Computed values

Compound  Space group  Functional  V/N [Å3/atom]  observed
Cu2 Mn3 O24 P6 Ti1  P1, triclinic  r2SCAN+U  11.9  -
Ca2 Cu3 Ge4 Ir1  P-4m2, tetragonal  r2SCAN  17.4  -
Ir3 Mg2 Ta2  R-3m, rhombohedral  r2SCAN  17.6  -
Ca1 F9 Pd3  Cc, monoclinic  r2SCAN  14.3  -
Ir3 La1 Pt2  P6/mmm, hexagonal  r2SCAN  18.1  -
Mn1 V3  Cmcm, orthorhombic  r2SCAN  12.9  -
VNi4Ge  C2/m  r2SCAN  11.2  -
K1 P1 Pb1 Se4  P21/m, monoclinic  r2SCAN+rVV10  28.6  -
Zr4CoGa12  Im-3m  r2SCAN  16.5  -
Mo2Ni6P3  Pmmn  r2SCAN  11.5  -
CsGaAsH  P3m1  r2SCAN+rVV10  24.0  -
Pd1 Pt3 Sn4 Sr2  P-4m2, tetragonal  r2SCAN  23.2  -
SrRhPtGe2  P4/nmm  r2SCAN  19.2  -
Au1 Sb1 Sn4  Cmcm, orthorhombic  r2SCAN  26.4  -
F5 Ga1 In2  P4/mmm, tetragonal  r2SCAN  18.6  -
Ni21Pt2B6  Fm-3m  r2SCAN  9.8  -
Pd3AuBi  P21/m  r2SCAN  17.4  -
As2 Cu3 K3  R-3m, rhombohedral  r2SCAN  24.5  -
Mo7 Ta1  Immm, orthorhombic  r2SCAN  15.9  -
Br4 Cs1 Mn1 Tl1  P21/m, monoclinic  r2SCAN+U+rVV10  34.9  -
Ge1 Te1  R-3m, rhombohedral  r2SCAN+rVV10  28.5  Ge1 Te1 (Fm-3m): volume = 27.16 Å³/atom (diffraction)
La5 Se8 Sr1  I-4, tetragonal  r2SCAN+rVV10  26.8  -
Ba2 Sn2 Zn1  C2/m, monoclinic  r2SCAN  33.3  -
Ba6 Pt1 Sr1  C2/m, monoclinic  r2SCAN  59.4  -